* CoRuMoNb (No. 47), +1% (100) biaxial strain: DFT (PBEsol) calculated bandgap 0.0 eV
* RbSbF6 (R-3), -2.4% biaxial strain in the (10-10) plane: PBE0@PBE calculated bandgap 8.3 eV
* titanium orthosilicate (TiSiO4) (No. 3), +3% [001] uniaxial strain: DFT (PBEsol) calculated bandgap 4.0 eV
* TiSiN2O (No. 9), -1.2% (010) biaxial strain: DFT (LDA) calculated bandgap 2.5 eV
* vacancy-ordered double perovskite cesium hexachlorotitanate: DFT (PBEsol) calculated bandgap 2.2 eV [lab value: Cs2TiCl6 (Fm-3m): optical gap = 2.54 eV (film, optical absorption onset)]
* ZnPdTi2 (No. 123), -2% (001) biaxial strain: DFT (PBEsol) calculated bandgap 0.0 eV
* ordered In1.5Al0.5O3 (No. 148), R3 site ordering, fraction of unlike pairs = 12%: DFT (r2SCAN) calculated bandgap 2.1 eV
* Pb3Sn2Si3 (No. 160), +1% (0001) biaxial strain: DFT (PBEsol) calculated bandgap 0.0 eV
* Ti2Ge2TeO (P4mm), on the lattice of Zr2Ge2TeO: DFT (PBEsol) calculated bandgap 0.0 eV
* AgLi4Br5 (No. 139): DFT (PBE) calculated bandgap 1.6 eV
* Ag2InScO4 (P-3m1), +1% biaxial strain in the (0001) plane: r2SCAN+rVV10 calculated bandgap 1.2 eV
* Cu5As (No. 155): WC calculated bandgap 0.0 eV
* MgHgF4 (Cmmm): HSE06@PBE calculated bandgap 4.1 eV
* Sr2TiN2Br2 (I4/mmm), at 10 GPa: DFT (PBEsol) calculated bandgap 0.2 eV
* TiW3NbN5 (No. 156): DFT (PBE) calculated bandgap 0.0 eV
* beta-tridymite SiO2 (P63/mmc), +1.6% biaxial strain in the (10-10) plane, other dimensions held: HSE06@PBE calculated bandgap 7.1 eV [lab value: unstrained SiO2 (quartz, P3121): band gap = 9.0 eV (approximate)]
* AlBN2 (P-3m1): r2SCAN+rVV10 calculated bandgap 2.6 eV
* ordered Mg0.5Cd0.5Te (No. 115), lattice fixed to that of MgMnTe2: hybrid DFT (HSE06) calculated bandgap 2.5 eV
* boron phosphate (BPO4) (No. 1): PBE0@PBE calculated bandgap 8.5 eV
* nickel oxide (NiO) (No. 166): WC calculated bandgap 0.8 eV [lab value: band gap = 4.0 eV (powder, O K-edge x-ray emission and absorption)]
* ordered WVS2.5Te1.5 (No. 8), -1.2% (100) biaxial strain: rev-vdW-DF2 calculated bandgap 0.0 eV
* ordered In0.5Ga0.5P0.5As0.5 (No. 115), -2.4% (110) biaxial strain: rev-vdW-DF2 (remark: doubtful: the gap is so narrow that the bands may be crossed or inverted) calculated bandgap 0.1 eV
* Ti2ZrPb3O9 (No. 25), +1.5% [100] uniaxial strain: DFT (LDA) calculated bandgap 1.9 eV
* rhombohedral perovskite lanthanum aluminate, biaxially strained by +2% in the (0001) plane, cell otherwise fixed: DFT (LDA) calculated bandgap 4.0 eV [lab value: unstrained LaAlO3 (perovskite, R-3c): band gap = 5.6 eV]
* Mo3Ni (No. 166): DFT (PBE) calculated bandgap 0.0 eV
* ordered AlP0.8As0.2 (No. 82), lattice fixed to that of Al5P4Sb: HSE06@PBE calculated bandgap 2.3 eV
* AlSb (F-43m), on the lattice of GaSb: DFT (PBEsol) calculated bandgap 1.1 eV [lab value: unstrained AlSb (F-43m): band gap = 1.62 eV (300 K)]
* ordered AlP0.5As0.5 (No. 160): HSEsol calculated bandgap 2.0 eV
* SnGeSb4Te8 (R-3m): hybrid DFT (HSE06) calculated bandgap 0.4 eV
* AuPtNb6 (No. 200), -2.4% (001) biaxial strain: rSCAN calculated bandgap 0.0 eV
* alpha-germanium nitride: optB88-vdW calculated bandgap 2.3 eV
* Na6SiWO8 (No. 3): hybrid DFT (HSE06) calculated bandgap 4.5 eV